Simulation summary

Formula  measured  Method  Volume [Å³/atom]
face-centered cubic Ir  volume 14.15 Å³/atom (diffraction)  DFT-LDA  13.9